Simulation summary

| compound | symmetry | method | remark | calculated electronic band gap [eV] | measured |
|---|---|---|---|---|---|
| TlLaOF<sub>2</sub> | No. 166 | HSE06 hybrid DFT | - | 3.04 | - |
| LiMgPtSb | No. 216 | r²SCAN+rVV10 | - | 0.00 | - |
| Ge<sub>2</sub>SeS | No. 11 | HSE06 hybrid DFT | - | 1.53 | Ge2SeS (alloy, Pnma): band gap = 1.28 eV (optical absorption) |
| K2NaScBr6 | P21/c | HSE06 hybrid DFT | - | 4.78 | - |
| Cs<sub>2</sub>Sn<sub>2</sub>O<sub>3</sub> | No. 62 | r2SCAN meta-GGA | - | 2.90 | - |
| CsPd3Te2 | P-3m1 | r²SCAN+rVV10 | - | 0.00 | - |
| NbRh4 | I4/m | DFT (PBE) | - | 0.00 | - |
| LiB2PS2 | I-4m2 | GW (G0W0 from r²SCAN) | - | 2.47 | - |
| LiScRu<sub>4</sub>Sb<sub>2</sub> | No. 166 | r2SCAN meta-GGA | - | 0.00 | - |
| LaNdThAl<sub>6</sub> | No. 183 | r2SCAN meta-GGA | 4f levels left out | 0.00 | - |
| HfF4 | C2/m | r²SCAN+rVV10 | - | 6.14 | - |
| Ba<sub>2</sub>P<sub>7</sub>Cl | No. 11 | r²SCAN+rVV10 | - | 1.60 | - |